DFT results

With MACE-MPA-0 (machine-learned potential), we obtain for SnCd₂GeO₆ (R3) (+1.6% biaxial strain in the (0001) plane) a volume per atom of 12.9 Å3/atom. Calculations on BAlAsSb (P3m1) with LDA yield a volume per atom of 19.9 Å3/atom. Calculations on NiCo₅ (P2/m) (-1.5% biaxial strain in the (001) plane) with EAM (force field) yield a volume per atom of 11.3 Å3/atom. With GGA-PBE, we obtain for NaAgO (Pnma) (at 8 GPa) a volume per atom of 13.3 Å3/atom. As measured, NaAgO (I-4m2) at ambient pressure has a volume of 17.37 Å³/atom (diffraction). With GGA-PBEsol, we obtain for HfGe₂SiO₈ (Pmmm) a volume per atom of 9.9 Å3/atom. With r²SCAN, we obtain for Al₄PAsSb₂ (Cm) (+2% biaxial strain in the (100) plane) a volume per atom of 26.2 Å3/atom. Calculations on Bh CoPt (P-6m2) (at 6 GPa) with GGA-PBEsol yield a volume per atom of 12.8 Å3/atom. Experiment gives CoPt (P4/mmm) at ambient pressure a volume of 13.34 Å³/atom (diffraction). With GGA-PBEsol, we obtain for wurtzite indium monoarsenide (P6₃mc) a volume per atom of 28.2 Å3/atom. Experimentally, InAs (F-43m) has a volume of 27.79 Å³/atom (diffraction). Calculations on TaSeS (P6̄m2) with PBE+D3(BJ) yield a volume per atom of 20.1 Å3/atom. Calculations on rocksalt scandium monoarsenide (Fm3̄m) with GGA-PBEsol yield a volume per atom of 19.8 Å3/atom. As measured, it has a volume of 20.39 Å³/atom (diffraction). With BLYP, we obtain for cubic BaFeO3 (Pm-3m) (spins alternating (111) planes) a volume per atom of 13.1 Å3/atom. Experimentally, BaFeO3 (R3m) has a volume of 13.08 Å³/atom (293 K, diffraction). With PET-OMat-S (machine-learned potential), we obtain for AgAuSn8 (C222) a volume per atom of 26.5 Å3/atom. With GGA-PBE, we obtain for Cu₄ZrLu₂Ca (R3̄m) (+1.5% uniaxial strain along [0001]) a volume per atom of 19.8 Å3/atom. With PET-OMat-S (machine-learned potential), we obtain for NiCo₂IrGe₄ (P4/mmm) a volume per atom of 13.3 Å3/atom. Calculations on Al₄YBN₆ (P3m1) (at 6 GPa) with GGA-PBE yield a volume per atom of 10.7 Å3/atom. With EAM (force field), we obtain for Al₃Cu₃Ag₂ (C2/m) a volume per atom of 15.4 Å3/atom. Calculations on EuTe (Fm-3m) with PET-OMat-S (machine-learned potential) yield a volume per atom of 35.2 Å3/atom. As measured, it has a volume of 35.68 Å³/atom (diffraction). Calculations on Fe₂Zr₂AsI (R3m) with GGA-PBE yield a volume per atom of 17.9 Å3/atom. With GGA-PBE, we obtain for ordered Ga₀.₈Al₀.₂Sb (Imm2) a volume per atom of 30.1 Å3/atom. With CHGNet 0.3.0 (machine-learned potential), we obtain for Nb₆AsP₅ (C2) (+2% uniaxial strain along [100]) a volume per atom of 16.5 Å3/atom. With PBE+U, we obtain for Pb2ZrTiO6 (Amm2) a volume per atom of 14.0 Å3/atom. Calculations on SnTiPb₂O₆ (I4mm) with MACE-MPA-0 (machine-learned potential) yield a volume per atom of 13.5 Å3/atom. Calculations on alpha-quartz germanium(IV) oxide (P3₂21) with GGA-PBE yield a volume per atom of 14.4 Å3/atom. In experiments on GeO2 (P3221), the volume is 13.54 Å³/atom (298 K, diffraction). With r²SCAN, we obtain for ordered Ga₀.₅Al₀.₅As (Cm) (+1% biaxial strain in the (001) plane) a volume per atom of 23.1 Å3/atom. Calculations on Y2GaP3 (P-6m2) with PET-OMAD-S (machine-learned potential) yield a volume per atom of 20.6 Å3/atom. Calculations on SiGe₂N₄ (Pm) with MACE-MPA-0 (machine-learned potential) yield a volume per atom of 11.9 Å3/atom. Calculations on Sn3SiGe4 (R3) (+1% biaxial strain in the (0001) plane) with MACE-MPA-0 (machine-learned potential) yield a volume per atom of 25.5 Å3/atom. With GFN1-xTB (tight binding), we obtain for MoSSe (P3m1) (remark: doubtful: it relaxed to a cell whose proportions differ from the given one's by over 8%) a volume per atom of 19.0 Å3/atom. Calculations on stannite CZGeSe (+1.5% biaxial strain in the (001) plane) with GGA-PBEsol yield a volume per atom of 21.7 Å3/atom. Experimentally, unstrained Cu2ZnGeSe4 (I-42m) has a volume of 21.73 Å³/atom (diffraction). Calculations on PbGaCo₄Mn₂ (R3̄m) with GGA-PBEsol yield a volume per atom of 12.4 Å3/atom. Calculations on AlIn₂N₃ (Immm) with PET-MAD-S 1.6 (machine-learned potential) yield a volume per atom of 11.2 Å3/atom. Calculations on PbCsCl₂Br perovskite (P4/mmm) (-1% uniaxial strain along [100]) with GGA-PBEsol yield a volume per atom of 37.0 Å3/atom.